With PBE, we obtain for 3R-CaSi2 in R-3m (-1.2% biaxial strain in the (0001) plane) a volume per atom of 22 Å³ per atom. When unstrained CaSi2 (P-3m1) is measured, the volume is 22.25 Å³/atom (diffraction).
With PBE, we obtain for TiNbAlC in P-6m2 (+1% uniaxial strain along [0001]) a DOS within ~0.2 eV of E_F of 0.339 states/eV per atom.
With PBEsol, we obtain for Al2InN3 in C2/m (on the lattice of Sc2InN3) an average nearest-neighbor distance ⟨d_NN⟩ of 2.081 Å and a ⟨d⟩ from the Al site to its 6 NNs of 2.247 Å.
Calculations on Ge₂SiN₄ in I4̄2d, #122 (biaxially strained by -2% in the (001) plane) with LDA (remark: doubtful) yield a harmonic mean of the directional hole effective masses of 1.381 mₑ.
Calculations on ordered Mg₀.₅Zn₀.₅Cl₂ in Cmmm, #65 with SevenNet-l3i5 (machine-learned potential) yield a volume per atom of 22 Å³ per atom.
With r2SCAN, we obtain for ordered Si₀.₅Ge₀.₅ in Imm2, #44 a bulk modulus B_0 of 84 GPa.
With MS2, we obtain for Ti₅C₂N₃ in R3̄m, #166 (biaxially strained by -2% in the (0001) plane) a volume per atom of 9 Å³ per atom.
With r2SCAN, we obtain for Pb₂TiRuO₆ in Pmm2, #25 a largest local magnetic moment (spin contribution) of 1.101 μ_B.
With MACE-MPA-0 (machine-learned potential), we obtain for ordered Mg₀.₅Cd₀.₅O in P3m1, #156 (using the MgZnO₂ cell parameters) a polycrystalline shear modulus in the Voigt-Reuss-Hill approximation of 13.07 GPa, an E_Hill of 38.39 GPa, a c11 of 214.6 GPa, a c12 of 188.6 GPa, a c13 of 197.8 GPa and a c33 of 240.8 GPa.
Calculations on LiHTaNbO₆ in R3, #146 with SevenNet-0 (machine-learned potential) (remark: without LO-TO splitting) yield a highest phonon wavenumber at q = 0 (without LO–TO splitting) of 1286 1/cm.
Calculations on As₂Sb₂SeTe₅ in Pm, #6 with TPSS yield a volume per atom of 30 Å³ per atom.
Calculations on matlockite (PbFCl) (+3% equibiaxial strain in (001), other strain components zero) with LDA yield a conduction-band effective mass of 0.46 mₑ.
With PW91, we obtain for HgSiBi2 in P3m1 (remark: doubtful: it includes the strain energy of another functional's geometry) a heat of formation of 0.4 eV atom⁻¹.
Calculations on HgBiO2 in R-3m with PBE+D3 (remark: doubtful: it includes the strain energy of another functional's geometry) yield a relative total energy (P63/mmc phase taken as zero) of -0.35 meV atom⁻¹.
Calculations on PbSi3C3Sn in P3m1 (+0.8% biaxial strain in the (0001) plane) with rev-vdW-DF2 (remark: doubtful: the k-mesh, or the interpolation on it, may be too coarse) yield a DOS within ~0.2 eV of E_F of 0.239 states/eV per atom.
With PBEsol, we obtain for MnCoPtNi in Pmmm a DOS within ~0.2 eV of E_F of 1.297 states/eV per atom, an average Fermi velocity of 2.395 10⁵ m/s, a spin polarization near the Fermi level of -2.89 % and a largest local magnetic moment (spin contribution) of 3.145 μ_B.
Calculations on a sheet of TaSnS2Se2 with PBE (remark: doubtful) yield a vacuum work function of 5.3 eV.
With PBEsol+U, we obtain for SnZnO₂ in P3m1, #156 a harmonic mean of the directional hole effective masses of 2.280 mₑ.
Calculations on Mg₂CdCaS₄ in Cm, #8 with SCAN (remark: doubtful: it includes the strain energy of another functional's geometry) yield a heat of formation of -1.6 eV atom⁻¹.
Calculations on carborundum in R3̄m, #166 (+0.8% uniaxial strain parallel to [112̄0]) with HSE06@PBE yield a calculated direct band gap of 2.695 eV. Experimentally, unstrained SiC (cubic, F-43m) has a smallest direct gap of 6.0 eV (300 K).
With mBJ, we obtain for LiBaLaTeO6 in F-43m (at 8 GPa) (remark: doubtful) a harmonic mean of the directional hole effective masses of 1.504 mₑ.
With PBE, we obtain for Dy3Co8Sn4 in P63mc a heat of formation of -0.3 eV atom⁻¹.
With PBE+D3(BJ), we obtain for ordered MoS₀.₂₅Se₁.₇₅ in Cm, #8 (at p = 3 GPa) (remark: doubtful) a conduction-band effective mass of 0.48 mₑ.
With SevenNet-l3i5 (machine-learned potential), we obtain for Hf₂Ta₂NbC₅ in R3̄m, #166 a polycrystalline shear modulus in the Voigt-Reuss-Hill approximation of 165.6 GPa, an E_Hill of 415.0 GPa, a c11 of 487.2 GPa, a c12 of 157.9 GPa, a c13 of 190.1 GPa and a c33 of 470.0 GPa.
With r2SCAN, we obtain for a two-dimensional (2D) nanosheet of tin(II) oxide an average nearest-neighbor distance ⟨d_NN⟩ of 2.120 Å, a distance between the outermost atomic planes of 2.648 Å, an a of 4.429 Å, a cell parameter along the b axis of 5.636 Å and a ⟨d⟩ from the Sn site to its 4 NNs of 2.253 Å.
With PBE, we obtain for lutetium orthotantalate in P2/c, #13 (+1.5% uniaxial strain parallel to [100]) an E_strained − E_unstrained of 1.416 meV atom⁻¹ and a σ (uniaxial, tension positive) of 2.475 GPa.
Calculations on ZnSiO3 in C2/m (-2.4% biaxial strain in the (010) plane) with PBE yield a maximum first-shell bond length around zinc of 1.979 Å and a (010) out-of-plane strain of 1.416 %.
Calculations on Cd₂NF in P3̄m1, #164 (using the Ca₂NF cell parameters) with r2SCAN+rVV10 yield a DOS within ~0.2 eV of E_F of 0.162 states/eV per atom and an average Fermi velocity of 1.968 10⁵ m/s.
Calculations on PbGePBr in Pmn2₁, #31 (biaxially strained by -2% in the (010) plane) with rev-vdW-DF2 yield an E_strained − E_unstrained of 5.057 meV atom⁻¹ and an average in-plane stress (σ_xx + σ_yy)/2 (tensile > 0) of -1.593 GPa.
Calculations on RuSi2 in Fm-3m (on the lattice of CoSi2) with PET-MAD-S 1.6 (machine-learned potential) yield a lowest optical phonon frequency at Γ (imaginary shown as negative) of 364.6 1/cm.
Calculations on Ni₃Cu₃Sn₂ in R3̄m, #166 with PBEsol yield a DOS within ~0.2 eV of E_F of 0.456 states/eV per atom.
Calculations on CsTlHBr in P4mm with PBE yield a calculated direct band gap of 1.822 eV.